{"compound": "rhombohedral ordered Ge0.125Si0.875", "space_group": "R3", "system": "As_{Ge} defect, on 1 of 4 sublattice sites", "method": "GFN1-xTB (tight binding)", "electronic density of states near the Fermi level (within about 0.4 eV) [states/eV per atom]": 0.236}
{"compound": "monoclinic AlBiO3", "space_group": "C2/m", "method": "PW91", "calculated minimum vertical band gap [eV]": 1.521}
{"compound": "chalcopyrite MgSiN2", "space_group": "I-42d", "experiment": "MgSiN2 (Pna21): smallest direct gap 6.35 eV (film, optical transmittance)", "method": "AM05", "calculated minimum vertical band gap [eV]": 3.573}
{"compound": "tetragonal Co2ScSi2", "space_group": "I4/mmm", "system": "Ni_{Co} defect, on 1 of 10 sublattice sites", "method": "DFT-PBE", "remark": "doubtful: it includes the strain energy of another functional's geometry", "substitution energy E_sub [eV]": 0.0}
{"compound": "BiSbTe2Se", "space_group": "R3m", "system": "sheet, 3 layers", "method": "LDA+SOC", "remark": "doubtful: it includes the strain energy of another functional's geometry", "cleaving energy [J/m^2]": 0.4}
{"compound": "trigonal ReNbSi", "space_group": "P31m", "method": "rev-vdW-DF2", "electronic density of states near the Fermi level (within about 0.4 eV) [states/eV per atom]": 0.559}
{"compound": "hexagonal ordered InSe0.5S0.5", "space_group": "P63mc", "method": "PBE+D3(BJ)", "volume per atom [Å³/atom]": 28}
{"compound": "Mo2SeTe3", "space_group": "P3m1", "system": "As substituting for Te (site 3 of 3), 1 in 12", "method": "DFT (LDA)", "remark": "doubtful: it includes the strain energy of another functional's geometry", "substitution energy E_sub [eV]": 0.7}
{"compound": "monoclinic PtHfS4", "space_group": "P2/m", "system": "two-dimensional crystal, 1L", "method": "r2SCAN+D3(BJ)", "remark": "doubtful: the cell's symmetry or starting geometry may have kept it from a lower structure", "electron affinity [eV]": 5.2}
{"compound": "(110) indium monoantimonide surface", "system": "9.2 Å thick layer", "experiment": "electron affinity 4.59 eV (single crystal, (110) face, photoelectric threshold minus gap)", "method": "LAK", "electron affinity [eV]": 3.7}
{"compound": "tetragonal ordered Hf0.5Zr0.5O2", "space_group": "P-4m2", "method": "revPBE", "calculated band gap E_g [eV]": 4.1}
{"compound": "trigonal Zn5MgO6", "space_group": "P31m", "system": "Ga_{Zn} defect (site 2 of 2), on 1 of 15 sublattice sites", "method": "DFT-PBE", "calculated largest spacing between adjacent energy levels near the Fermi level [eV]": 1.005, "calculated energy gap between occupied and unoccupied states [eV]": 0.000}
{"compound": "Ga3Al2Sb5", "system": "(11-20) film, about 9 Å thick ({110} on the underlying cubic axes), with Bi for the outermost Sb", "method": "PW91", "VBM depth below vacuum [eV]": 4.1}
{"compound": "SnGe", "space_group": "F-43m", "system": "(110) surface, 10.8 Å film, hydrogen-capped", "method": "DFT (LDA)", "electron affinity [eV]": 3.6}
{"compound": "(11-20) trigonal Al3PAs2 surface", "space_group": "P3m1", "system": "6.0 Å thick layer", "method": "r2SCAN+D3(BJ)", "electron affinity [eV]": 5.0}
{"compound": "(100) tetragonal Al2Au2Pr surface", "space_group": "P4/nmm", "system": "4.4 Å thick layer", "method": "DFT-PBEsol", "work function φ [eV]": 3.8}